Task: estimate the r2SCAN meta-GGA result for HgPd3KSe2 [#166].
Answer: net moment 0.00 μB/atom

Task: estimate the r2SCAN+rVV10 result for BaMg2P2 [P-3m1] (remark: without LO-TO splitting).
Answer: top optical phonon 313 cm-1

Task: estimate the r2SCAN+D4 result for NbSeBr [C2/m].
Answer: volume 24.1 Å³/atom

Task: estimate the r2SCAN meta-GGA result for AuCl [#67].
Answer: density 7.33 g/cm³, energy above competing phases 10 meV/atom and cohesive energy 2.67 eV/atom
Experiment gives AuCl (I41/amd) a cohesive energy of 2.73 eV per atom (heats of formation). Experiment gives AuCl (tetragonal, I41/amd) a density of 7.81 g/cm³.

Task: estimate the DFT (PBE) result for AlZnBa2Ge2 [#187].
Answer: volume 28.4 Å³/atom

Q: What does r2SCAN meta-GGA give for LiLuPd2 [I4/mmm]?
A: The energy of formation is -0.72 eV/atom.

Task: estimate the r2SCAN+rVV10 result for Cs2SiAs2 [#72].
Answer: volume 35.0 Å³/atom
When it is measured, the volume is 35.06 Å³/atom (diffraction).

Task: estimate the r2SCAN+rVV10 result for IrPoI [C2/m].
Answer: energy of formation -0.08 eV/atom

Q: What does HSE06 hybrid DFT give for Cs2BrCl5 [#11]?
A: The computed least direct gap is 3.81 eV.

Q: What does r2SCAN meta-GGA give for NaBaAlH6 [F-43m]?
A: The hydrostatic piezoelectric coefficient is 0.0 pC/N, the largest piezoelectric shear coefficient is 19.6 pC/N and the largest coupling of a shear thickness vibration is 5.8 %.

Q: What does r2SCAN meta-GGA give for CsSbS2 [#15]?
A: The electronic permittivity is 4.34, the lowest optical vibration at Γ is 23 cm⁻¹ and the highest vibration at Γ, with the longitudinal shift is 353 cm⁻¹.

Q: What does r2SCAN meta-GGA give for calcite-type ScBO3?
A: The electronic permittivity is 3.63.